Computed values

With PET-OMat-S+D3(BJ) (machine-learned potential), we obtain for 1T-hafnium diselenide (+1% uniaxial strain along [0001]) an atomic volume of 24.5 Å³ per atom.
With MS-PBEl, we obtain for GaBrI2 (space group P-1) (remark: doubtful: it includes the strain energy of another functional's geometry) a formation energy of -0.64 eV atom⁻¹.
Calculations on Al2GeS (space group I-42d) (-1.5% biaxial strain in the (110) plane, other dimensions held) with DFT-LDA yield a lowest ω_opt(Γ) (< 0 if imaginary) of 86.43 cm-1.
With GGA-PBEsol, we obtain for BaAl3Si (space group I4mm) a room-temperature resistivity of 25.6 μΩ-cm.
As measured, Cu2ZnSnSe4 (I-4) at ambient pressure has a thermal conductivity of 3.2 W/(m K). With PET-OMAD-S (machine-learned potential), we obtain for kesterite-type CZTSe (at 1.5 GPa) an average κ_L at 300 K of 6.497 W m⁻¹ K⁻¹, a phonon thermal conductivity perpendicular to the c-axis at 300 K of 6.463 W m⁻¹ K⁻¹, a c-axis lattice thermal conductivity at 300 K of 6.564 W m⁻¹ K⁻¹ and a lattice thermal conductivity (κ_xx + κ_yy + κ_zz)/3 at 300 K with one isotope per element of 6.589 W m⁻¹ K⁻¹.
Experiment gives unstrained Cu2O (Pn-3m) a volume of 12.97 Å³/atom (diffraction). Calculations on cuprous oxide (Cu2O) (space group Pn-3m) (+2% biaxial strain in the (110) plane) with GGA-PBEsol yield an atomic volume of 12.6 Å³ per atom.
Calculations on MoRu2Co (space group P4/mmm) with TM yield an atomic volume of 13.1 Å³ per atom.
Calculations on Mg2Ge3O8 (space group C2/m) with rigid-ion Morse (force field) yield a Hill-averaged shear modulus G_H of 58.65 GPa, a Young's modulus (Voigt–Reuss–Hill average) of 156.8 GPa, a Poisson's ratio (Hill) of 0.337, a polycrystalline longitudinal sound velocity of 7.066 km/s, a speed of sound (shear waves, polycrystal) of 3.505 km/s and a Debye temperature (elastic) of 533.9 K.
Calculations on Al2NP (space group P3m1) with r²SCAN yield a computed VBM–CBM gap of 0.00 eV.
Calculations on Ga2AlAs3 (space group I-4m2) with PET-OMAD-S (machine-learned potential) yield an atomic volume of 22.8 Å³ per atom.
With HSE, we obtain for YNiRh (space group P-6m2) (remark: without LO-TO splitting) a maximum zone-center phonon frequency (no LO-TO splitting) of 299 cm-1.
Calculations on Ba2Sr3Pt (space group C2/m) with HISS yield an atomic volume of 52.0 Å³ per atom.
With DFT-LDA, we obtain for YRuGa (space group P-6m2) an atomic volume of 18.4 Å³ per atom.
Calculations on KGeO6I (space group P312) (+2.4% uniaxial strain along [1-100], other dimensions held) with PBEsol0 yield a computed VBM–CBM gap of 5.43 eV.
Experimentally, KCuO (I-4m2) has a volume of 19.82 Å³/atom (diffraction). Calculations on KCuO (space group Cmcm) with HSE yield an atomic volume of 22.0 Å³ per atom.
With DFT-LDA, we obtain for ordered PbSe0.25Te0.75 (space group Cmmm) an atomic volume of 31.0 Å³ per atom.
With r²SCAN, we obtain for SbB3O6 (space group C2) a hole eff. mass (directional harmonic avg.) of 2.494 m_0, a Hill-averaged shear modulus G_H of 40.67 GPa, a Young's modulus (Voigt–Reuss–Hill average) of 99.16 GPa, a Poisson's ratio (Hill) of 0.219 and a polycrystalline longitudinal sound velocity of 5.470 km/s.
Calculations on Cs2Li4Br5Cl (space group I-42m) with CAM-B3LYP yield a computed direct gap E_g,dir of 8.868 eV.
Experimentally, unstrained InAs (F-43m) has a volume of 27.79 Å³/atom (diffraction). Calculations on rock salt indium arsenide (-1% biaxial strain in the (001) plane) with PET-OMat-S (machine-learned potential) yield an atomic volume of 23.4 Å³ per atom.
Calculations on Sr2MgBN3 (space group P4/mmm) with r²SCAN yield a hole eff. mass (directional harmonic avg.) of 0.891 m_0.
Calculations on Ru2Ge (space group Fm-3m) with BEEF-vdW yield an electronic DOS in a window of about ±0.2 eV centered on the Fermi energy of 1.444 states/eV per atom and a Fermi-surface average of v_F of 4.075 10⁵ m/s.
Calculations on BaCuIn3 (space group I-4m2) with r²SCAN yield a formation energy of -0.34 eV atom⁻¹.
Calculations on PbGe7 (space group P3m1) with MS2 yield an electronic DOS in a window of about ±0.2 eV centered on the Fermi energy of 0.137 states/eV per atom.
With GGA-PBEsol, we obtain for YTiZr (space group P3m1) (on the lattice of YScZr) a resistivity–mean free path product in the basal plane of 9.972 10⁻¹⁶ Ω m² and a ρ × λ parallel to the c axis of 13.01 10⁻¹⁶ Ω m².